According to HSE06 hybrid DFT, grossite (Al4CaO7) has an average volume per atom of 12 Å^3/atom. As measured, it has a volume of 12.43 Å³/atom (diffraction). At the r²SCAN+rVV10 level, Ta2ScS6 (space group P-31m, No. 162) shows a ρ of 5.39 g/cm3, a decomposition energy (negative if stable) of 27 meV/atom, an E_coh per atom of 5.78 eV per atom and a density of states at the Fermi level of 0.44 per eV per atom. At the r²SCAN+rVV10 level, TaSmB4 (space group P6/mmm, No. 191) shows a shear modulus μ of 218 GPa and a Young's modulus of elasticity of 497 GPa. According to r2SCAN meta-GGA, GaSr2SbO6 (space group I4/m, No. 87) has a static dielectric constant ε0 of 18. Experiment gives GaSr2SbO6 (tetragonal) a static permittivity of 12.7 (at 1 MHz). At the HSEsol level, ZnLa2O4 (space group Cmce, No. 64) shows a calculated E_gap of 3.2 eV. According to r²SCAN+rVV10, a (20-21)-oriented Au3BaLi2 surface (space group P6/mmm, No. 191) has a work function Φ of 2.7 eV. According to RPBE, the (0001) surface of IrPt (space group R-3m) has an adsorption energy of OH calculated with the RPBE functional of 1.05 eV, an adsorption energy of OOH calculated with the RPBE functional of 4.13 eV and a DFT-RPBE adsorption energy of OH relative to that of OOH of -3.082 eV. According to r²SCAN+U, Cu3BaO4 (space group Cmmm, No. 65) has an average volume per atom of 15 Å^3/atom. When it is measured, the volume is 14.97 Å³/atom (diffraction). At the the study of a defect (r²SCAN, against HSE06's band edges) level, a substitutional Tl atom (Tl(C)) in C (space group Fd-3m, No. 227) shows a defect formation energy at mid-gap under the most favorable growth conditions of 17.82 eV. At the r2SCAN meta-GGA level, B at an interstitial site (B(i)) in Cu3Ni (space group Pm-3m, No. 221) shows a binding energy for single-B insertion of -0.28 eV, an excess volume of the cell with one added B atom over the pristine cell of 9.7 Å3 and a total magnetic moment of the cell with one extra B atom relative to the pristine cell of 0.00 Bohr magnetons. According to the study of adsorption in HSE06+D4 (starting from r²SCAN's structures), a (11-20)-oriented Au7SrBa12 surface (space group R-3, No. 148) has an adsorption energy of hydrogen from HSE06 with the D4 dispersion correction of -0.48 eV, a HSE06-D4 adsorption energy of CO of -1.07 eV and a ΔΔE_ads(H − CO) with the D4-corrected HSE06 hybrid functional of 0.59 eV. According to r2SCAN meta-GGA, Al2FeMnCr2 (space group P4mm, No. 99) has a ρ of 5.44 g/cm3, a decomposition energy (negative if stable) of 133 meV/atom, an E_coh per atom of 3.75 eV per atom and a density of states at the Fermi level of 0.44 per eV per atom. According to HSE06 hybrid DFT, SnHgS3 (space group Cc, No. 9) has a calculated E_gap of 2.0 eV. At the r²SCANh level, Bi3GaO6 (space group Cmc21) shows a net magnetization of 0.0 μB/atom. At the r²SCAN+rVV10 level, monoclinic Mo2HfO8 (space group C2/c, No. 15) shows a splitting between the lowest and next conduction bands at the conduction band minimum of 0.26 eV, a minimum VB1–VB2 splitting over states near the VBM of 0.00 eV, a lowest hole effective mass in any crystal direction of 2.23 mₑ, a mh* along the heaviest direction of 7.53 mₑ, an absolute VBM offset between spin channels of 0.00 eV and an energy separation between the highest and second-highest valence bands at the VBM k-point of 0.08 eV. At the r²SCAN+rVV10 level, Ti2HfO6 (space group Pbcn, No. 60) shows a ρ of 6.59 g/cm3, a decomposition energy (negative if stable) of 1 meV/atom and an E_coh per atom of 7.27 eV per atom. According to r²SCAN+U, WCr7Ho8O32 (space group I222, No. 23) has a formation energy per atom of -2.9 eV per atom. According to r2SCAN meta-GGA, FeNaK2O3 (space group Cmce, No. 64) has a net magnetization of 0.0 μB/atom. According to HSE06+D3, SnIn2HgP4 (space group I-42m, No. 121) has a formation energy per atom of -0.2 eV per atom. At the HSE06 hybrid DFT level, ScAgSe2 (space group P-3m1, No. 164) shows a calculated E_gap of 1.5 eV. At the DD-RSH-CAM with spin-orbit coupling level, double perovskite ScSr2SbO6 (space group P2_1/c, No. 14) shows a calculated E_gap of 7.4 eV. According to vdW-DF-cx, Ta2CTe2 (space group P-3m1, No. 164) has a formation energy per atom of -0.5 eV per atom. At the r2SCAN meta-GGA level, the (110) surface of Sr4Cu2O7 (space group Cmmm) shows an ionization potential (IP) of 2.8 eV. According to r2SCAN meta-GGA, Al2Mo3Si4 (space group C2, No. 5) has an average volume per atom of 14 Å^3/atom. According to r2SCAN meta-GGA, ZnMgSe2 (space group Pmn2_1, No. 31) has a ρ of 4.20 g/cm3, a decomposition energy (negative if stable) of 14 meV/atom and an E_coh per atom of 3.21 eV per atom. According to r2SCAN meta-GGA, YMoN3 (space group C2/c) has an average volume per atom of 15 Å^3/atom. At the r2SCAN meta-GGA level, NaLuS2 (space group R-3m) shows a shear modulus μ of 37 GPa and a Young's modulus of elasticity of 89 GPa. According to r²SCANh, Ag2ZnZrSe4 (space group I-4) (no spin) has a formation energy per atom of -0.8 eV per atom. According to the study of adsorption in HSE06 (starting from r²SCAN's structures), a (001)-oriented MoSmO4Cl surface (space group C2/m, No. 12) has a CO adsorption energy (HSE06) of -0.34 eV. At the optB86b-vdW level, Ta2CuS4 (space group P3m1, No. 156) shows an exfoliation energy per unit area of 28.7 meV/Å². According to r2SCAN meta-GGA, the (133) surface of Ta2Si (space group Fddd) has a work function Φ of 4.3 eV. At the r²SCAN+rVV10 level, BiSbSi2Te6 (space group R3, No. 146) shows a shear modulus μ of 14 GPa and a Young's modulus of elasticity of 35 GPa.